La2O3 (lanthanum(III) oxide) in R-3c, rhombohedral by HSE06 hybrid DFT => mean atomic volume 17.5 Å³ per atom [experiment: La2O3 (Ia-3): volume 18.62 Å³/atom (diffraction)]
SrCaHgP2 in Cmc21, (110) surface, 12.3 Å film by HSE06 hybrid DFT => EA 2.06 eV
ZnGeO3 in Pnma, Ti substituting for Ge, 1 in 8 by HSE06 hybrid DFT => substitutional energy -4.65 eV
CaMo2O4 in Imma, orthorhombic, molybdenum-site tungsten, 1 in 8 by HSE06 hybrid DFT => cell length a 6.816 Å, c-axis length 7.289 Å, average distance from the impurity site to the 6 nearest atoms 2.126 Å, relative change in volume per atom -0.557 %